Simulation summary

LaCuS3 in P21, #4 by HSE => calculated band gap 2.21 eV
Ag23Cu(PO4)8 in I-4, #82 by HSEsol => calculated band gap 1.05 eV
MgAlAsTe in R3m, #160 by r2SCAN+rVV10 => calculated band gap 1.47 eV
pyrochlore Lu2V2O7 in Fd-3m, #227 by r2SCANh => calculated band gap 1.25 eV
PbTi2O6 in C2/m, #12 by HSE => calculated band gap 2.37 eV
2H beta-gallium monoselenide by HSE => calculated band gap 1.88 eV [measured: band gap = 2.0 eV]
Cu3O2(BO3) in P21/c, #14 by r²SCAN => calculated band gap 0.19 eV
TiSn7O16 in Immm, #71 by HSE => calculated band gap 3.39 eV
Al7Ta16AsO48 in Fmmm, #69, NSP calculation by r²SCAN => calculated band gap 0.17 eV
Hg4SiS6 in Cc, #9 by HSE => calculated band gap 1.28 eV
InAlP2 in P-4m2, #115 by r²SCAN => calculated band gap 1.92 eV [measured: Al0.5In0.5P (alloy, F-43m): smallest direct gap = 2.61 eV (film, 6e+17 carriers per cm³, p-type cladding layer in laser structure, photoreflectance)]
AgCuAl2Te4 in I-4, #82 by HSE => calculated band gap 2.13 eV
Sr3Ga2O6 in R3c, #161 by HSE => calculated band gap 4.67 eV
rock-salt PbSe in Fm-3m, start: HSE06 by GW (G₀W₀@HSE06) => calculated band gap 0.91 eV [measured: band gap = 0.27 eV (halite)]
Al2Te4O11 in P21, #4, NSP calculation by r2SCANh => calculated band gap 4.01 eV
Mg2TeS in I-42d, #122 by HSE => calculated band gap 3.40 eV